MoWN2 (Imm2) by DFT (PBE) → density of states N(E) averaged over approximately EF ± 0.2 eV 0.540 states/eV per atom, avg. Fermi velocity vF 5.709 10⁵ m/s
Rh2Sr (Fd-3m) by DFT (r2SCAN) → density of states N(E) averaged over approximately EF ± 0.2 eV 1.047 states/eV per atom, direction-averaged Drude plasma frequency 4.489 eV, directionally averaged resistivity–mean free path product 9.447 10⁻¹⁶ Ω m²
tungsten, (111)-plane biaxial strain: -2% by DFT (LDA) → density of states N(E) averaged over approximately EF ± 0.2 eV 0.479 states/eV per atom, avg. Fermi velocity vF 8.555 10⁵ m/s, direction-averaged Drude plasma frequency 8.361 eV, ħω_p,ab 8.361 eV, bare c-axis plasma frequency ωp,c 8.361 eV, directionally averaged resistivity–mean free path product 7.072 10⁻¹⁶ Ω m²; vs observed: W (Im-3m): product of resistivity and mean free path = 10.1 10⁻¹⁶ Ω m² (film, by Fuchs' model, Fuchs-Sondheimer fit of resistivity against thickness); unstrained W (Im-3m): plasma energy = 7 eV (infrared surface-wave interferometry), plasma energy = 6.41 eV (Drude fit by eye to infrared optical constants)
AlIr2Nb (P4/mmm) by DFT (LDA) → density of states N(E) averaged over approximately EF ± 0.2 eV 0.454 states/eV per atom, avg. Fermi velocity vF 6.757 10⁵ m/s
AlCuAu2 (I-4m2) by DFT (LDA) → density of states N(E) averaged over approximately EF ± 0.2 eV 0.233 states/eV per atom
B2 AgSc (Pm-3m) by DFT (r2SCAN) → density of states N(E) averaged over approximately EF ± 0.2 eV 0.704 states/eV per atom, avg. Fermi velocity vF 5.290 10⁵ m/s
YGa2 (P6/mmm) by DFT (LDA) → density of states N(E) averaged over approximately EF ± 0.2 eV 0.406 states/eV per atom, avg. Fermi velocity vF 6.430 10⁵ m/s
D03 AlCu3, at 15 GPa by LDA (VWN) → density of states N(E) averaged over approximately EF ± 0.2 eV 0.254 states/eV per atom, avg. Fermi velocity vF 11.98 10⁵ m/s
molybdenum, +2% strain applied along the [111] axis by revPBE → density of states N(E) averaged over approximately EF ± 0.2 eV 0.633 states/eV per atom, avg. Fermi velocity vF 7.774 10⁵ m/s, direction-averaged Drude plasma frequency 8.350 eV, ħω_p,ab 8.334 eV, bare c-axis plasma frequency ωp,c 8.382 eV, directionally averaged resistivity–mean free path product 6.239 10⁻¹⁶ Ω m²; vs observed: Mo (Im-3m): product of resistivity and mean free path = 6.2 10⁻¹⁶ Ω m² (film, 295 K, by Fuchs' model, Fuchs-Sondheimer fit of resistivity against thickness); unstrained Mo (Im-3m): plasma energy = 7.46 eV (by Drude fit to optical constants), plasma energy = 5.78 eV (from infrared Drude fit, optical), plasma energy = 7.2 eV (295 K, Drude fit)
WTiHfC2 (R3m), keeping the HfVWC2 lattice by PBE+rVV10L → density of states N(E) averaged over approximately EF ± 0.2 eV 0.342 states/eV per atom
HfTi3CN3 (P4mm) by DFT (r2SCAN) → density of states N(E) averaged over approximately EF ± 0.2 eV 0.340 states/eV per atom
MAX-phase Ti2CGe, at 12 GPa by DFT (PBEsol) → density of states N(E) averaged over approximately EF ± 0.2 eV 0.355 states/eV per atom
Sn2Ag2Sr (I4/mmm) by DFT (r2SCAN) → density of states N(E) averaged over approximately EF ± 0.2 eV 0.317 states/eV per atom
Ti2NbCN2 (I4mm), on the lattice of Zr2NbCN2 by DFT (PBEsol) → density of states N(E) averaged over approximately EF ± 0.2 eV 0.398 states/eV per atom, direction-averaged Drude plasma frequency 5.905 eV, ħω_p,ab 6.931 eV, bare c-axis plasma frequency ωp,c 2.916 eV, directionally averaged resistivity–mean free path product 9.098 10⁻¹⁶ Ω m², in-plane ρλ product 6.815 10⁻¹⁶ Ω m²
PdHf2 (I4/mmm), keeping the Hf2Au lattice by DFT (r2SCAN) → density of states N(E) averaged over approximately EF ± 0.2 eV 0.711 states/eV per atom, avg. Fermi velocity vF 4.228 10⁵ m/s, direction-averaged Drude plasma frequency 4.569 eV, ħω_p,ab 4.371 eV, bare c-axis plasma frequency ωp,c 4.942 eV, directionally averaged resistivity–mean free path product 12.14 10⁻¹⁶ Ω m²
hexagonal close-packed zinc, +3.6% strain applied along the [11-20] axis by rev-vdW-DF2 → density of states N(E) averaged over approximately EF ± 0.2 eV 0.241 states/eV per atom, avg. Fermi velocity vF 12.83 10⁵ m/s, applied uniaxial stress (σ > 0 for tension) 1.973 GPa